DFT results

1. Sc-Mn-Pd compound Sc5MnPd4 in P4/mmm, no. 123: LDA (VWN) D(E) averaged from about 0.2 eV below to about 0.2 eV above E_F 0.912 states/eV per atom, spin polarization near the Fermi level -18.78 %, largest local spin magnetic moment μ_spin 2.811 Bohr magnetons
2. Pd-Cu-In compound PdCu4In in F-43m, no. 216: HSE D(E) averaged from about 0.2 eV below to about 0.2 eV above E_F 0.220 states/eV per atom
3. Ta2ZrS2Se4 in P3m1, no. 156: HSE06+D3(BJ) D(E) averaged from about 0.2 eV below to about 0.2 eV above E_F 0.400 states/eV per atom
4. EuPd2Si2 in P4/nmm: r2SCAN+SOC D(E) averaged from about 0.2 eV below to about 0.2 eV above E_F 1.096 states/eV per atom, largest local spin magnetic moment μ_spin 6.358 Bohr magnetons, largest magnitude of the atomic orbital moment μ_L 0.456 Bohr magnetons
5. MAX-phase Zr2InN, -1% uniaxial strain parallel to [0001]: HSE D(E) averaged from about 0.2 eV below to about 0.2 eV above E_F 0.341 states/eV per atom, energy relative to the unstrained structure 0.766 meV/atom, uniaxial stress (+ tensile, − compressive) -1.752 GPa
6. Au7Si2 in P-3m1: HSE D(E) averaged from about 0.2 eV below to about 0.2 eV above E_F 0.224 states/eV per atom
7. La-Au-Cu compound LaAuCu2 in Cmcm, no. 63: r²SCAN D(E) averaged from about 0.2 eV below to about 0.2 eV above E_F 0.508 states/eV per atom, E − E(Amm2) -0.080 meV/atom
8. Co6BSiGe in P-6, no. 174, non-spin-polarized: PBEsol+SOC D(E) averaged from about 0.2 eV below to about 0.2 eV above E_F 1.602 states/eV per atom, E − E(FM start) 32.88 meV per Co atom
9. potassium tantalum chloride (K2TaCl6) in Fm-3m, no. 225, -1% (110) biaxial strain: r²SCAN D(E) averaged from about 0.2 eV below to about 0.2 eV above E_F 0.970 states/eV per atom, energy relative to the unstrained structure 0.768 meV/atom, mean in-plane normal stress in the tension-positive convention -0.354 GPa
10. beta-Co, -1% uniaxial strain parallel to [001]: HISS D(E) averaged from about 0.2 eV below to about 0.2 eV above E_F 0.425 states/eV per atom, spin polarization near the Fermi level -57.94 %, largest local spin magnetic moment μ_spin 1.943 Bohr magnetons; vs experimental value: Co (cubic close-packed (fcc), nanocrystalline, Fm-3m): ordered moment = 1.8 μB (film, 21.6 nm, for Co, 300 K, SQUID magnetometry)
11. Mo-Au compound MoAu5 in P-62m, no. 189, -1% (0001) biaxial strain: GGA-PBEsol D(E) averaged from about 0.2 eV below to about 0.2 eV above E_F 0.469 states/eV per atom, spin polarization near the Fermi level 13.75 %, largest local spin magnetic moment μ_spin 0.708 Bohr magnetons, energy relative to the unstrained structure 3.562 meV/atom, mean in-plane normal stress in the tension-positive convention -3.677 GPa
12. Ag-Bi compound Ag4Bi in C2/m, no. 12: GGA-PBEsol D(E) averaged from about 0.2 eV below to about 0.2 eV above E_F 0.263 states/eV per atom, VRH shear modulus G 19.49 GPa, E_VRH 54.70 GPa, ν_VRH 0.403, longitudinal sound velocity v_l (polycrystalline) 3.281 km s⁻¹, transverse wave speed c_T in a polycrystalline solid 1.322 km s⁻¹
13. Mo2RhPt in Cmmm, +2.25% shear strain between [100] and [010]: DFT-LDA D(E) averaged from about 0.2 eV below to about 0.2 eV above E_F 0.733 states/eV per atom, mean magnitude of the group velocity on the Fermi surface 4.683 10⁵ m/s, energy relative to the unstrained structure 4.892 meV/atom, tangential stress 4.846 GPa
14. monoclinic Pt3Si, -1% (100) biaxial strain: r2SCAN+D3(BJ)-ATM D(E) averaged from about 0.2 eV below to about 0.2 eV above E_F 0.189 states/eV per atom, energy relative to the unstrained structure 2.952 meV/atom, mean in-plane normal stress in the tension-positive convention -3.199 GPa
15. CoNi4Al5 in P3m1, -3.6% biaxial strain in the (0001) plane, other dimensions held: HSE D(E) averaged from about 0.2 eV below to about 0.2 eV above E_F 0.311 states/eV per atom, spin polarization near the Fermi level -15.91 %, largest local spin magnetic moment μ_spin 1.755 Bohr magnetons
16. Mn-In compound MnIn2 in P4/mmm, no. 123: DFT-LDA D(E) averaged from about 0.2 eV below to about 0.2 eV above E_F 0.880 states/eV per atom, mean magnitude of the group velocity on the Fermi surface 3.392 10⁵ m/s, spin polarization near the Fermi level -27.64 %, largest local spin magnetic moment μ_spin 2.812 Bohr magnetons